DFT results

Compound; Space group; Case; measured; Method; Remark; Maximum zone-center phonon frequency (no LO-TO splitting) [cm-1]
SnGe5; No. 156; P = 4.5 GPa; -; GGA-PBEsol; without LO-TO splitting; 293
ordered K0.5Na0.5AgC2N2; No. 10; P = 2 GPa; -; PBE0; without LO-TO splitting; 2264
CuAl2-type CuIn2; -; under +4.5% shear between [001] and [100]; -; HISS; without LO-TO splitting; 174
cubic barium disilicide; -; +1.5% uniaxial strain parallel to [001]; BaSi2 (orthorhombic, Pnma): highest zone-centre phonon 486 cm⁻¹ (film, Raman microscopy); PBEsol+D3; without LO-TO splitting; 376